DFT results

Q: What does SCAN give for the (11-20) surface of Mg4TeSe3 (space group R3m) (6.5 Å film)?
A: The E_vac − E_CBM is 3.11 eV.

Task: estimate the PBE+D3(BJ) result for a two-dimensional crystal of 1T-TiSe2 (5 ML).
Answer: cleaving energy 0.62 J/m²

Q: What does DFT (LDA) give for Ga replacing Al (site 2 of 3) in Na7Al3O8 (space group P-1) (sublattice concentration 1/6) (remark: doubtful: it includes the strain energy of another functional's geometry)?
A: The substitution energy is 3.06 eV.

Q: What does DFT (PBE) give for the (10-10) surface of MnPdGe (space group P-62m) (10.0 Å thick film)?
A: The density of states within about 0.2 eV of the Fermi energy is 0.471 states/eV per atom, the spin polarization P close to the Fermi level is -36.04 % and the largest local magnetic moment (spin contribution) is 3.453 μB.

Q: What does PET-OMat-S (machine-learned potential) give for the (10-10) surface of ordered Sn0.5Ge0.5 (space group P63/mmc) (7.1 Å thick film)?
A: The specific surface energy is 0.37 J/m².

Q: What does SevenNet-l3i5 (machine-learned potential) give for the (001) surface of RuNi2Cu2 (space group C2/m) (4.1 Å thick film)?
A: The specific surface energy is 1.65 J/m².

Q: What does PET-OMat-S (machine-learned potential) give for Au replacing Zn in NaZnSb (space group P4/nmm) (sublattice concentration 1/8)?
A: The substitution energy is 0.02 eV.

Task: estimate the DFT (PBEsol) result for the (0001) surface of VGe2 (space group P6222) (8.8 Å thick film).
Answer: nearest-neighbor distance averaged over all atoms 2.526 Å, extent of the slab's atomic coordinates along the surface normal 6.806 Å and shortest interatomic distance d_min 2.475 Å

Q: What does DFT (PBE) give for the (11-20) surface of wurtzite AlN (space group P63mc) (4.7 Å thick film)?
A: The IP is 5.36 eV.
In experiments on AlN (P63mc), the ionisation energy is 9.5 eV (air-exposed epitaxial film, unchanged after sputter and anneal, synchrotron ARUPS).

Task: estimate the HSE06@PBE result for ordered Ga0.25Al0.75N (space group P3m1).
Answer: calculated band-gap energy 4.72 eV
Experiment gives Ga0.25Al0.75N (alloy, P63mc) a band gap of 5.2 eV (film, doped, 295 K, photoluminescence).

Q: What does PET-OMat-S (machine-learned potential) give for Mn (space group Fm-3m)?
A: The bulk modulus K is 75 GPa.
Experiment gives Mn (α, I-43m) a bulk modulus of 120 GPa.

Task: estimate the DFT (PBE) result for the (110) surface of L10 NiPt (space group P4/mmm) (9.6 Å film).
Answer: magnetization M 0.56 μB/atom

Q: What does DFT (PBEsol) give for the (010) surface of K2PdO2 (space group Immm) (7.9 Å thick film)?
A: The IP is 2.27 eV.

Task: estimate the DFT (r2SCAN) result for Ta2Fe2BiSb (space group P-4m2).
Answer: electron band mass 0.38 m₀

Task: estimate the DFT (PBE) result for the (100) surface of FeB-type HfSi (17.2 Å thick film).
Answer: specific surface energy 2.45 J/m²

Q: What does DFT (PBE) give for Hf2NbZr2N5 (space group C2/m)?
A: The mean bond length at the Hf site for 6-fold coordination is 2.243 Å and the mean bond length at the Nb site for 6-fold coordination is 2.299 Å.